Calculated properties

HfTa2WO10 [P4, #75], at 10 GPa
functional: DFT (LDA)
remark: doubtful
hole effective mass (harmonic mean over directions): 0.577 m₀

CaTl2Se2O8 [R-3m, #166]
functional: LAK
hole effective mass (harmonic mean over directions): 2.004 m₀

Ca2HgO2I2 [C2/m, #12], on the lattice of Ca2HgO2Br2
functional: DFT (r2SCAN)
hole effective mass (harmonic mean over directions): 0.520 m₀

C32H34N2O2Te2 [P-1, #2]
functional: MS0
hole effective mass (harmonic mean over directions): 2.867 m₀

C9H6AuClN3PS3 [P-1, #2], at 4 GPa
functional: r2SCAN+D4
hole effective mass (harmonic mean over directions): 1.466 m₀

Hg2GeTe4 [I-4, #82]
functional: DFT (r2SCAN)
hole effective mass (harmonic mean over directions): 0.137 m₀
measured: hole mass 0.21 m_e (polycrystal, 323 K, density-of-states mass from Seebeck and Hall data)

C10H8N2S [P-1], at 4.5 GPa
functional: r2SCAN+D3(BJ)-ATM
hole effective mass (harmonic mean over directions): 2.504 m₀

Sn2MgO3 [Pmn21, #31], +2% biaxial strain in the (001) plane, other dimensions held
functional: DFT (PBEsol)
hole effective mass (harmonic mean over directions): 0.577 m₀
median optical excitation energy: 3.661 eV
strain energy E_s: 2.848 meV atom⁻¹
average in-plane stress (tensile positive): 1.377 GPa

BeNa2GeS4 [I-4]
functional: MS2
hole effective mass (harmonic mean over directions): 0.690 m₀

SrZn2PbTe4 [P2/m, #10]
functional: TASK
remark: doubtful: the gap is so narrow that the bands may be inverted
hole effective mass (harmonic mean over directions): 0.254 m₀

WMo2Se4Te2 [P3m1, #156], +3.6% uniaxial strain along [11-20]
functional: rev-vdW-DF2
hole effective mass (harmonic mean over directions): 0.676 m₀
strain energy E_s: 12.10 meV atom⁻¹
uniaxial normal stress (compression negative): 4.593 GPa

magnesium indium telluride [Ama2, #40]
functional: DFT (r2SCAN)
hole effective mass (harmonic mean over directions): 0.498 m₀
modulus of rigidity (Hill average): 13.37 GPa
polycrystalline Young's modulus (Hill): 33.93 GPa
VRH Poisson's ratio: 0.269
longitudinal acoustic velocity (polycrystalline average): 2.909 km s⁻¹

C7H8N4Te [P21, #4], -3% biaxial strain in the (010) plane
functional: HISS
remark: doubtful
hole effective mass (harmonic mean over directions): 6.674 m₀

Pb2HfTiO6 [P4/mmm, #123]
functional: DFT (PBEsol)
hole effective mass (harmonic mean over directions): 0.426 m₀
median optical excitation energy: 5.436 eV

ZrSn2Se6 [P-3m1, #164]
functional: DFT (LDA)
hole effective mass (harmonic mean over directions): 0.606 m₀

Sr2ZrPbO6 [I4/m, #87]
functional: TM
remark: doubtful
hole effective mass (harmonic mean over directions): 1.490 m₀